DFT results

Crystal, Space group, Case, Theory, Remark, Result, experiment
ordered Si₀.₅Ge₀.₅, "P3m1, No. 156", +3% biaxial strain parallel to (0001), Tersoff (force field), without LO-TO splitting, highest phonon wavenumber at q = 0 (without LO–TO splitting) 489 cm-1, "Si0.5Ge0.5 (diamond-type random alloy, Fd-3m): highest zone-centre phonon = 490 cm⁻¹ (film, 300 K, Raman scattering)"
4H-ZnS, P63mc, started as P63mc, DFT (r2SCAN), -, "calculated direct gap Eg,dir 2.741 eV", band gap = 3.85 eV (4H)
NbPbSr₂O₆, "P4/mmm, No. 123", -, DFT (LDA), -, density of states N(E) averaged over approximately EF ± 0.2 eV 0.085 states/eV per atom, -
Ag₄FCl₃, "P4/mmm, No. 123", -1% biaxial strain parallel to (110), PBE+D3(BJ), -, "calculated direct gap Eg,dir 2.022 eV", -
MoZrN₂, "P-3m1, No. 164", -1.5% biaxial strain parallel to (11-20), DFT-PBEsol, -, density of states N(E) averaged over approximately EF ± 0.2 eV 0.333 states/eV per atom; E_strained − E_unstrained 10.08 meV/atom; avg. in-plane stress (+ = tension) -9.999 GPa, -
Mo₅WN₆, "C2/m, No. 12", -, DFT-PBEsol, without LO-TO splitting, highest phonon wavenumber at q = 0 (without LO–TO splitting) 633 cm-1, -
CdK₄P₂, "R-3m, No. 166", +0.8% uniaxial deformation along [11-20], DFT (r2SCAN), -, mean ε_trans -0.180 %, -
NiFeO₂, "C2/m, No. 12", -1.5% uniaxial deformation along [010], DFT-PBEsol, -, V/N 9 Å³/atom, -